Computed values

Calculations on Mn3Te (manganese telluride) in Pmmn, orthorhombic with r2SCAN meta-GGA yield a calculated band gap of 0.00 eV.
With HSE06 hybrid DFT, we obtain for ordered AuGa0.5Al0.5O2 in P-3m1, trigonal a calculated band gap of 1.35 eV.
Calculations on NaSr2Al(CN2)4 in Pban, orthorhombic with HSEsol yield a calculated band gap of 5.04 eV.
Calculations on KAgTe in P63/mmc with HSE06 hybrid DFT yield a calculated band gap of 1.42 eV.
Calculations on CuAu2NbTeSe3 in Cm with HSE06 hybrid DFT yield a calculated band gap of 1.57 eV.
With HSE06 hybrid DFT, we obtain for AgBe2AlO4 (silver beryllium aluminum oxide) in R-3m, rhombohedral a calculated band gap of 3.43 eV.
Calculations on RaPbDyTaO6 in P2_1/c, monoclinic with HSE06 hybrid DFT (remark: 4f levels left out) yield a calculated band gap of 4.87 eV.
With r2SCAN meta-GGA, we obtain for TlZn2AuTe4 (thallium zinc gold telluride) in I-42m, tetragonal a calculated band gap of 0.00 eV.
With DD-r2SCANH with spin-orbit coupling, we obtain for ordered Cs1.5K0.5HfO3 in P2_1/m, monoclinic a calculated band gap of 6.87 eV.
Calculations on KUS3 (potassium uranium sulfide) in Pnma, orthorhombic with HSEsol yield a calculated band gap of 1.82 eV.
With HSE06 hybrid DFT, we obtain for Te2O5 in P2_1, monoclinic a calculated band gap of 3.22 eV.
With HSE06 hybrid DFT, we obtain for VCoSi (vanadium cobalt silicide) in P-62m, hexagonal a calculated band gap of 0.00 eV.
With r2SCAN meta-GGA, we obtain for Ti3Nb2Fe4CuAs5 in I-4m2 a calculated band gap of 0.09 eV.
With G0W0 with spin-orbit coupling, we obtain for PbO2 (lead oxide) in I4/m, tetragonal a calculated band gap of 1.40 eV. When PbO2 (β, P42/mnm) is measured, the optical gap is 1.7 eV.
Calculations on Zr3Ti2Rh3 in P63/mcm with r2SCAN meta-GGA yield a calculated band gap of 0.00 eV.
With HSE06+D3, we obtain for ordered GaSe0.5S0.5 in P6_3mc, hexagonal a calculated band gap of 1.92 eV.
With HSE06 hybrid DFT, we obtain for ErZr2TaRu4 intermetallic in P4/mmm, tetragonal (remark: 4f levels left out) a calculated band gap of 0.00 eV.
Calculations on LiCuO2 (lithium copper oxide) in Fd-3m, cubic with r2SCAN+U+rVV10 yield a calculated band gap of 1.03 eV.
Calculations on CdIn2GeAs4 in I-4, tetragonal with HSE06 hybrid DFT yield a calculated band gap of 0.10 eV.
Calculations on orthorhombic-I TiO2 with HSE06+D3 yield a calculated band gap of 3.90 eV. As measured, TiO2 (phase not stated) has a band gap of 3.1 eV (298 K).
With DD-RSH-CAM with spin-orbit coupling, we obtain for ordered Hg0.75Zn0.25Au2O4 in C2, monoclinic a calculated band gap of 2.92 eV.
Calculations on Na2Li10Sn3Sb in P4/mmm with r2SCAN meta-GGA yield a calculated band gap of 0.00 eV.
With r2SCAN meta-GGA, we obtain for La2PtP2 (lanthanum platinum phosphide) in Pnma, orthorhombic a calculated band gap of 0.00 eV.
With HSE06 hybrid DFT, we obtain for BaGe2PN5 in Pna21 a calculated band gap of 3.23 eV.
Calculations on ordered Ge0.8Si0.2Te in R3m, rhombohedral with HSE06 hybrid DFT yield a calculated band gap of 0.58 eV.
With r2SCAN meta-GGA, we obtain for Pt7Ga intermetallic in Fm-3m, cubic a calculated band gap of 0.00 eV.
Calculations on SiP in R3m, rhombohedral with r2SCAN+rVV10 yield a calculated band gap of 0.49 eV. In the lab, SiP (Cmc21) shows a band gap of 1.71 eV.
With HSE06 hybrid DFT, we obtain for Li5Nb5Rh5Tl2In3 in C2, monoclinic a calculated band gap of 1.21 eV.
With HSE06 hybrid DFT, we obtain for IrBeB3 (iridium beryllium boride) in Pmn2_1, orthorhombic a calculated band gap of 1.97 eV.
Calculations on Ti2O3 (titanium oxide) in P-1, triclinic with r2SCAN+U yield a calculated band gap of 1.02 eV. In experiments on Ti2O3 (phase not stated), the band gap is 0.2 eV (semiconducting phase below 390 K).
Calculations on LiLuF4 in I41/a with DD-r2SCANH with spin-orbit coupling yield a calculated band gap of 13.42 eV. Experimentally, it has a band gap of 11.0 eV (scheelite).
With HSE06 hybrid DFT, we obtain for Ca2AlSiAs in P6_3mc, hexagonal (spin-restricted) a calculated band gap of 0.42 eV.